Within PET-OMAD-S (machine-learned potential), PtPdPb4 (space group No. 123) is found to have a bulk modulus B_0 of 63 GPa.
Within DFT-PBEsol, FrCuO2 (space group Cmcm) is found to have a bulk modulus B_0 of 33 GPa.
Ti4C2GeCd (space group No. 187) was studied in BEEF-vdW, where its density of electronic states g(E) within roughly 0.2 eV on either side of the Fermi level equals 0.465 states/eV per atom.
Within DFT-HSE06, TaAu (space group No. 129) (m/n superlattice, m = 4, n = 4) is found to have a density of electronic states g(E) within roughly 0.4 eV on either side of the Fermi level of 0.451 states/eV per atom.
MgPtAgIn (space group F-43m) (on the lattice of MgPtCuIn) was studied in rSCAN, where its density of electronic states g(E) within roughly 0.2 eV on either side of the Fermi level equals 0.263 states/eV per atom and its average v_F equals 12.67 10⁵ m/s.
chalcopyrite CdGeAs2 was studied in PET-OMAD-S (machine-learned potential) (remark: without LO-TO splitting), where its highest-frequency Γ mode without LO–TO splitting equals 256 1/cm. In the lab, it shows a highest zone-centre phonon of 274 cm⁻¹ (at room temperature, by Raman scattering, on a slice of an ingot).
Within DFT-PBEsol, Ga4B2As3Sb3 (space group No. 156) ((0001)-plane biaxial strain: +1.5%) is found to have a mean atomic volume of 22.9 Å³ per atom.
Within DFT-PBEsol, TaRh2 (space group Cmmm) is found to have a mean atomic volume of 14.7 Å³ per atom.
AgLa3Y2 (space group P4/mmm) was studied in mBEEF, where its mean atomic volume equals 32.9 Å³ per atom.
Ra2AsI (space group No. 166) (-3% [11-20] uniaxial strain, lateral dimensions fixed) was studied in DFT-HSE06, where its computed E_g equals 1.81 eV.
Within HISS+SOC, Rb2TlI3 (space group No. 71) is found to have an elastic Debye temperature θ_D of 103.5 K.
Al3PAs2 (space group I-4m2) was studied in PBEsol0, where its computed E_g^dir equals 3.184 eV.
Within PET-MAD-S 1.6 (machine-learned potential), BaCu2As2 (space group No. 123) (in the BaPd2As2 lattice) (remark: without LO-TO splitting) is found to have a highest-frequency Γ mode without LO–TO splitting of 179 1/cm.
CoSiN2 (space group No. 194) was studied in vdW-DF2 (remark: without LO-TO splitting), where its highest-frequency Γ mode without LO–TO splitting equals 823 1/cm.
RuAu3 (space group No. 65) (in the RuRh3 lattice) was studied in DFT-PBEsol (remark: without LO-TO splitting), where its highest-frequency Γ mode without LO–TO splitting equals 294 1/cm.
Within PBEsol+DMFT, MnFeCoSn (space group Pmmm) is found to have a largest paramagnetic-state d-shell local moment at long times of 3.119 μ_B and a maximum short-time (τ = 0) d-shell moment of 3.361 μ_B.
Nb2Zn (space group P4/nmm) was studied in DFT-HSE06, where its bulk modulus B_0 equals 140 GPa.
Within DFT-PBEsol, Ag2CuSbSe4 (space group No. 121) is found to have an E_f of -0.08 eV per atom.
Hf2TiS6 (space group No. 164) was studied in DFT (LDA) (remark: without LO-TO splitting), where its highest-frequency Γ mode without LO–TO splitting equals 350 1/cm.
Bi2STeCl2 (space group P3m1) (+2% uniaxial strain along [0001], other dimensions held) was studied in rVV10 (remark: without LO-TO splitting), where its highest-frequency Γ mode without LO–TO splitting equals 235 1/cm.
Within DFT-r2SCAN, GaN (ε_[1-100] = -1.2%, uniaxial) is found to have a unit-cell edge length a of 3.164 Å, a lattice parameter c of 5.203 Å, a crystal density of 6.117 g/cc, an average distance from each atom to its closest neighbor of 1.941 Å, a shortest Ga–X distance (X in the first shell) of 1.941 Å and a longest Ga bond length in the first coordination shell of 1.955 Å. Measurements on unstrained GaN (P63mc) find a = 3.189, c = 5.185 Å (300 K). Measurements on unstrained GaN (hexagonal, P63mc) find a density of 6.1 g/cm³ (293 K).
Within optB88-vdW, Ge2Si2C (space group No. 160) (remark: doubtful: it includes the strain energy of another functional's geometry) is found to have an E_f of 0.40 eV per atom.
Ba3In2O6 (space group No. 139) ((110)-plane biaxial strain: +1%) was studied in DFT-r2SCAN, where its computed E_g equals 1.33 eV. When unstrained Ba3In2O6 (tetragonal, I4/mmm) is measured, the band gap is 2.8 eV (powder).
V2Pt3Zn (space group P4/mmm) (+0.75% uniaxial strain along [001]) was studied in DFT-r2SCAN, where its unit-cell edge length a equals 2.723 Å, its lattice parameter c equals 11.42 Å, its crystal density equals 14.76 g/cc, its average distance from each atom to its closest neighbor equals 2.686 Å, its shortest Pt–X distance (X in the first shell) equals 2.668 Å and its longest Pt bond length in the first coordination shell equals 2.730 Å.
Within PET-OMAD-S (machine-learned potential), WAl (space group P4/nmm) is found to have a C44 of 129.9 GPa, a Poisson's ratio (Voigt–Reuss–Hill average) of 0.308, a v_L (polycrystal) of 5.030 km/s, a polycrystalline transverse sound velocity of 2.648 km/s and an elastic Debye temperature θ_D of 356.1 K.
Ir2PdGa3 (space group No. 123) (shear strain of +3% between the [100] and [001] directions) was studied in DFT-r2SCAN, where its wavenumber of the lowest-lying optical phonon at the Brillouin zone centre (negative if imaginary) equals 43.50 1/cm.
cubic LiZnSb was studied in rSCAN (remark: without LO-TO splitting), where its highest-frequency Γ mode without LO–TO splitting equals 290 1/cm.
Within MACE-MPA-0+D3(BJ) (machine-learned potential), La6IrO12 (space group No. 148) (ε_[0001] = +1.6%, uniaxial) is found to have a mean atomic volume of 16.0 Å³ per atom.
A15 V3Si (space group Pm-3n) (+0.8% uniaxial strain along [111]) was studied in rMS-RPBEl, where its mean atomic volume equals 12.9 Å³ per atom. When unstrained V3Si (Pm-3n) is measured, the volume is 13.15 Å³/atom (diffraction).
TaTiSi4 (space group No. 22) was studied in SCAN+rVV10, where its mean atomic volume equals 14.1 Å³ per atom.
ZrSnBr8 (space group P2) was studied in rVV10, where its m_e* equals 1.65 m0.
Ir2MgAl (space group No. 123) was studied in DFT-HSE06, where its C13 equals 122.3 GPa, its C33 equals 315.4 GPa, its C44 equals 129.8 GPa, its Poisson's ratio (Voigt–Reuss–Hill average) equals 0.246, its v_L (polycrystal) equals 5.276 km/s and its polycrystalline transverse sound velocity equals 3.064 km/s.